crystal, space group, case, method, remark, result, experiment
rhombohedral LaY4N5(11-20) slab, "R-3m, No. 166", slab thickness = 7.0 Å, r2SCAN+rVV10, -, specific surface energy 2.1 J/m2, -
hexagonal MnCo(11-20) slab, "P-6m2, No. 187", slab thickness = 6.1 Å, r2SCAN, -, total magnetic moment per atom 2.6 μB/atom, -
rhombohedral GaIn3O6, "R3, No. 146", -, PBEsol, -, ε∞ (isotropic average) 4.963; mean long-wavelength refractive index 2.228, -
WMo2S4TeSe, -, sheet, PBEsol, -, enthalpy of mixing from the two-dimensional end members WMo2S4Se2 and WMo2S4Te2 of the same structure type 6.948 meV atom⁻¹, -
cubic zirconium carbide, -, -, rev-vdW-DF2, -, atomic volume 13 Å^3/atom, "volume = 12.98 Å³/atom (298 K, diffraction)"
trigonal Ga2AsSb(11-20) slab, "P3m1, No. 156", slab thickness = 8.4 Å, r2SCAN, -, E_vac − E_CBM 3.8 eV, -
hexagonal WSeTe, "P63mc, No. 186", "atomically thin sheet, 1L nanosheet", HSEsol, doubtful, valence band maximum below the vacuum level 5.0 eV, -
wurtzite InSb, P63mc, "(10-10) surface, 8.0 Å film", LDA, -, theoretical smallest direct gap 0.738 eV, "bulk InSb (zincblende, F-43m): band gap = 0.17 eV (300 K)"
trigonal tin nitride, "P31c, No. 159", "Bi(Sn) (site 1 of 2), substituted fraction x = 1/12", PW91, doubtful, net μ_spin per cell 0.379 μB; maximum atom-resolved spin moment 0.069 μB, -
monoclinic Sc5AlN6(100) slab, "C2/m, No. 12", slab thickness = 19.9 Å, HSE06+D3(BJ), -, theoretical electronic band gap 1.0 eV, -
β-silicon nitride(0001) slab, -, slab thickness = 5.9 Å, PBE+D3(BJ), -, valence band maximum below the vacuum level 6.1 eV, -
TaNbCN, P3m1, "P substituting for C (next to 6 Ta), 1 in 8", PW91, -, density of states N(E) averaged over approximately EF ± 0.4 eV 0.364 states/eV per atom, -
orthorhombic KAgO2, "Cmcm, No. 63", "Sr(K), 25% Sr-doped", r2SCAN+D3(BJ), -, net μ_spin per cell 1 μB; maximum atom-resolved spin moment 0.212 μB, -
MoReS2Se2, P21/m, "sheet, 1 layer", PBE+D3(BJ), -, density of states N(E) averaged over approximately EF ± 0.2 eV 0.476 states/eV per atom, -
trigonal magnesium germanium nitride(11-20) slab, "P3m1, No. 156", slab thickness = 4.9 Å, HSE06@PBE, -, theoretical smallest direct gap 1.852 eV, "MgGeN2 (Pna21): band gap = 4.28 eV (film, optical transmittance)"
tetragonal zinc sulphide, "I-4m2, No. 119", "P(S), biaxial ε∥ = -1% on (001), 25% P", vdW-DF, doubtful: it relaxed to a cell whose proportions differ from the given one's by over 8%, theoretical largest gap near EF 1.873 eV; theoretical electronic gap between occupied and empty levels 0.000 eV, "undoped ZnS (phase not stated): band gap = 3.66 eV (300 K, direct)"